Calculated properties

## Mg2AsCl (R-3m)
HSE06+D3 results
average volume per atom: 24.8 Å^3/atom

## L21 MnPd₂Sn
r²SCAN results
maximum local moment m_max: 4.21 μ_B
μ_0M_s: 0.78 T
magnitude of the spin polarisation of the Fermi-level density of states: 10 %
experimental value: ordered moment = 4.23 μB (for Mn, magnetic and neutron diffraction study), net moment = 1.06 μB/atom

## Na6Mg(SO4)4 (C2)
HSE results
computed VBM–CBM gap: 7.39 eV

## wurtzite CuI (P6₃mc), (213̄0) slab
r²SCAN results
surface energy σ: 0.14 J m⁻²